CHGNet 0.3.0 (machine-learned potential) predicts that Cs2NiF6 (cesium hexafluoronickelate(IV)) in Fm-3m has an average volume per atom of 20.5 Å³ per atom.
WC gives TiCu in P-6m2 ((0001)-plane biaxial strain: -2.4%, cell clamped out of plane) a density of electronic states g(E) within roughly 0.2 eV on either side of the Fermi level of 0.952 states/eV per atom and an average band velocity magnitude at E_F of 3.207 10⁵ m/s.
HSE06@PBE gives GaSe in P-6m2 a theoretical minimum direct energy gap of 1.496 eV. In experiments on it, the smallest direct gap is 2.02 eV (2H epsilon layered hexagonal, 300 K, optical absorption).
MACE-MPA-0 (machine-learned potential) predicts that SnSi2O6 in C222 ([010] axis strained uniaxially by +1.2%) has an average volume per atom of 16.5 Å³ per atom.
HSE06@PBE predicts that a two-dimensional (2D) nanosheet of BiSb5Te9 (in-plane uniaxial ε = -2%, ⊥ shortest lattice translation) has an electron affinity of 4.11 eV.
PBE predicts that ordered Sn0.5Si0.5O2 in I41md (keeping the SnGeO4 lattice) has a nearest-neighbor distance averaged over all atoms of 1.863 Å and an average of the 6 shortest interatomic distances from the Si site of 1.908 Å.
PET-OMAD-S (machine-learned potential) gives HgZnS2 in Cm a lowest zone-center optical phonon frequency (negative if imaginary) of 22.13 cm⁻¹.
r²SCAN predicts that HfTaCN in P3m1 has an average volume per atom of 11.7 Å³ per atom.
SevenNet-l3i5 (machine-learned potential) gives Ba2ScBiO6 in P4/mmm an average volume per atom of 15.5 Å³ per atom.
PBE predicts that Na2CuClBr2 in P3m1 has a harmonic mean of the directional hole effective masses of 2.366 m0.
PET-OMat-S (machine-learned potential) predicts that Ta2Nb2C3 in I4/mmm has an average volume per atom of 12.7 Å³ per atom.
MACE-MPA-0 (machine-learned potential) gives MnFePtNi in Pmm2 ((001) in-plane biaxial strain of -1%) a total energy per atom referenced to zero strain of 2.960 meV atom⁻¹ and an average of the two in-plane principal stresses (tension taken as positive) of -3.605 GPa.
PBEsol gives PbCdS2 in P3m1 a harmonic mean of the directional hole effective masses of 0.765 m0.
rev-vdW-DF2 gives ordered Sn0.5Ge0.5Se in Pmn21 an a-axis lattice constant of 4.033 Å, a b of 11.28 Å, a unit-cell parameter c of 4.452 Å, a ρ_calc of 5.727 g/cm^3, a nearest-neighbor distance averaged over all atoms of 2.687 Å and a shortest Sn–neighbor distance in the first coordination shell of 2.789 Å.
PET-OMat-S (machine-learned potential) gives Ti2PtNiSi4 in Pm a G_VRH of 65.27 GPa, a Young's modulus (Voigt–Reuss–Hill average) of 168.8 GPa, a polycrystalline Poisson's ratio ν (Hill average) of 0.293, a v_L (polycrystal) of 5.885 km s⁻¹, a v_t (polycrystal) of 3.183 km s⁻¹ and a Debye temperature derived from elastic moduli of 430.0 K.
PET-OMAD-S (machine-learned potential) gives ordered Ga0.5Al0.5Sb in Cm ([100] axis strained uniaxially by +3.6%) a total energy per atom referenced to zero strain of 9.234 meV atom⁻¹ and a uniaxial normal stress (compression negative) of 2.846 GPa.